Simulation summary

According to GFN1-xTB (tight binding), SnGeSi₄N₈ [Pm] (+1.2% uniaxial strain along [100]) has a cell volume per atom of 12 Å3/atom.
According to DFT (LDA), HfSe₂ [P3̄m1] (at 2 GPa) has a cell volume per atom of 22 Å3/atom.
At the DFT (LDA) level, InScO₃ [R3c] shows a cell volume per atom of 12 Å3/atom.
According to PET-OMat-S+D3(BJ) (machine-learned potential), ordered ZnSe₀.₂Te₀.₈ [Imm2] (+1.5% biaxial strain in the (001) plane) has a cell volume per atom of 27 Å3/atom.
At the DFT (LDA) level, PtPdTe₄ [P2₁/c] (-2.4% uniaxial strain along [001]) shows a cell volume per atom of 24 Å3/atom.
According to DFT-PBE, Ag₂Cu₂In₃Sn [Pmm2] has a cell volume per atom of 20 Å3/atom.
At the MACE-MPA-0 (machine-learned potential) level, Sr₂TaSnO₆ [P4/mmm] shows a cell volume per atom of 14 Å3/atom.
At the DFT-r2SCAN level, NbNCl [Pmn2₁] shows a cell volume per atom of 20 Å3/atom.
At the DFT-PBE level, CsKWF₆ [F4̄3m] shows a cell volume per atom of 21 Å3/atom.
At the DFT-PBE level, Na₂NbSbO₆ [R3] shows a cell volume per atom of 14 Å3/atom.
According to vdW-DF, Nb₃S₄ [P6₃/m] has a cell volume per atom of 20 Å3/atom.
According to DFT-PBEsol, GaSbPAs [R3m] has a cell volume per atom of 27 Å3/atom.
According to Tersoff (force field), SiO₂ [P1] (-2% biaxial strain in the (001) plane) has a cell volume per atom of 18 Å3/atom. In experiments on unstrained SiO2 (P1), the volume is 14.74 Å³/atom (diffraction).
According to DFT-PBE, BaCo₂As₂ [I4/mmm] has a cell volume per atom of 20 Å3/atom.
According to DFT-PBE, KNbO3 [P4mm] (+1.5% biaxial strain in the (001) plane) has a cell volume per atom of 14 Å3/atom. As measured, unstrained KNbO3 (P4mm) has a volume of 12.98 Å³/atom (diffraction).
At the DFT-r2SCAN level, NaPO3 [R-3c] shows a cell volume per atom of 13 Å3/atom. In the lab, NaPO3 (P21/c) shows a volume of 13.12 Å³/atom (diffraction).
At the DFT-r2SCAN level, Ca₂BiNbO₆ [Amm2] shows a cell volume per atom of 21 Å3/atom.
At the DFT-PBEsol level, HfNbCSi [R3m] shows a cell volume per atom of 15 Å3/atom.
At the DFT-PBE level, GaVO₄ [Pmc2₁] (-3% biaxial strain in the (001) plane) shows a cell volume per atom of 11 Å3/atom.
At the DFT-PBE level, PbSiO₄ [I4₁md] shows a cell volume per atom of 11 Å3/atom.
At the DFT-PBE level, Ag₅CuSn₂ [Pm] (-1.2% uniaxial strain along [001]) shows a cell volume per atom of 19 Å3/atom.
At the DFT-PBE level, Na₂Te [Fm3̄m] (+2.4% uniaxial strain along [111]) shows a cell volume per atom of 33 Å3/atom. Experimentally, unstrained Na2Te (Fm-3m) has a volume of 32.60 Å³/atom (diffraction).
At the DFT-PBEsol level, Sc₃RhC₄ [Immm] shows a cell volume per atom of 11 Å3/atom. Experimentally, Sc3RhC4 (C2/m) has a volume of 11.55 Å³/atom (diffraction).
According to GFN1-xTB (tight binding), ordered Ge₀.₁₂₅Si₀.₈₇₅ [P4̄3m] (-1% uniaxial strain along [111]) has a cell volume per atom of 22 Å3/atom.